* Ca5Mg4V6O24 (C2): HSE06 cell volume per atom 13 Å³/atom
* RbDySe2 (R-3m, No. 166): r2SCAN+rVV10 cell volume per atom 30 Å³/atom
* Hf3Zr5O15 (Fmm2): r2SCAN cell volume per atom 12 Å³/atom
* KZr2V3O12 (R-3c): r2SCAN cell volume per atom 17 Å³/atom
* AgZn2InS4 (I-42m, No. 121): HSE06 cell volume per atom 22 Å³/atom
* LaAs2P3 (P2_1/m, No. 11): r2SCAN cell volume per atom 22 Å³/atom
* ordered Sb2Te0.5Se2.5 (C2/m, No. 12): r2SCAN+rVV10 cell volume per atom 28 Å³/atom
* α′-Ga2S3 (Cc, No. 9): r2SCAN cell volume per atom 22 Å³/atom; vs experiment: volume = 21.34 Å³/atom (294 K, diffraction)
* hexagonal TiB2: PBEsol cell volume per atom 8 Å³/atom; vs experiment: volume = 8.55 Å³/atom (diffraction)
* BaHoCuTe3 (Cmcm, No. 63): HSE06 cell volume per atom 31 Å³/atom
* CoNi3GaGe3 (Pmn2_1, No. 31): r2SCAN cell volume per atom 13 Å³/atom
* GdAg8Hg16B7Se32 (P-4, No. 81): r2SCAN+rVV10 cell volume per atom 24 Å³/atom
* K2BiPaO6 (Fm-3m, No. 225): PBEsol cell volume per atom 15 Å³/atom
* CaV4O9 (P4/n): r2SCAN+U cell volume per atom 12 Å³/atom; vs experiment: volume = 12.42 Å³/atom (diffraction)
* Lu2RuAl3 (P6_3/mmc, No. 194): r2SCAN cell volume per atom 18 Å³/atom
* LiSbO3 (Pnna, No. 52): r2SCAN+rVV10 cell volume per atom 11 Å³/atom; vs experiment: volume = 10.78 Å³/atom (diffraction)